Hf3MnN (space group Cmcm) / DFT (r2SCAN) / volume 16 Å³ per atom
rhombohedral SrBi2Te4 (space group R-3m, No. 166) / r2SCAN+rVV10 / volume 36 Å³ per atom
tetragonal FePd4 (space group I4/m, No. 87) / DFT (r2SCAN) / volume 15 Å³ per atom
tetragonal Ca2TiO4 (space group I4/mmm, No. 139) / hybrid DFT (HSE06) / volume 12 Å³ per atom
tetragonal Nd2BiO (space group P4/nmm, No. 129) / DFT (r2SCAN) / volume 25 Å³ per atom
monoclinic lead cobalt tungstate (space group C2/m, No. 12) / r2SCAN+U / volume 13 Å³ per atom
SrWN3 (space group P21/c) / r2SCAN+rVV10 / volume 17 Å³ per atom
triclinic AgZn3InS5 (space group P1, No. 1) / DFT (r2SCAN) / volume 21 Å³ per atom
monoclinic Bi16Ni7TiO48 (space group C2/m, No. 12) / r2SCAN+U / volume 13 Å³ per atom
orthorhombic Y3Cu2Ga9 (space group Immm, No. 71) / DFT (r2SCAN) / volume 18 Å³ per atom
trigonal K2VS2F (space group P-3m1, No. 164) / DFT (r2SCAN) / volume 20 Å³ per atom
orthorhombic copper chromate (space group Cmcm, No. 63) / DFT-PBEsol / volume 11 Å³ per atom
rhombohedral CaCu6O6F2 (space group R-3m, No. 166) / DFT (r2SCAN) / volume 13 Å³ per atom
orthorhombic CaEuIn (space group Pnma, No. 62) / DFT (r2SCAN) / volume 33 Å³ per atom
orthorhombic HfV2O6 (space group Pbcn, No. 60) / hybrid DFT (HSE06) / volume 10 Å³ per atom
monoclinic CaCe3Se4 (space group C2/m, No. 12) / r2SCAN+rVV10 / volume 27 Å³ per atom
monoclinic HgGa4As4S (space group Cm, No. 8) / HSE06+D3 / volume 23 Å³ per atom
tetragonal Ba3CoO5 (space group I4/mcm, No. 140) / r2SCAN+U / volume 17 Å³ per atom
monoclinic Mn4Pt10ZnGe (space group P2/m, No. 10) / DFT (r2SCAN) / volume 15 Å³ per atom
rhombohedral CdTi(BO3)2 (space group R-3, No. 148) / DFT (r2SCAN) / volume 10 Å³ per atom
monoclinic magnesium chromate (space group C2/m, No. 12) / DFT (r2SCAN) / volume 12 Å³ per atom [expt.: volume = 12.47 Å³/atom (diffraction)]
KGaSb4 (space group Pnma) / r2SCAN+rVV10 / volume 32 Å³ per atom
monoclinic AgCuSnTe3 (space group Cc, No. 9) / r2SCAN+rVV10 / volume 30 Å³ per atom
epsilon-vanadium oxyphosphate (space group Cc, No. 9) / DFT (r2SCAN) / volume 12 Å³ per atom [expt.: VO(PO4) (Pnma): volume = 11.87 Å³/atom (diffraction)]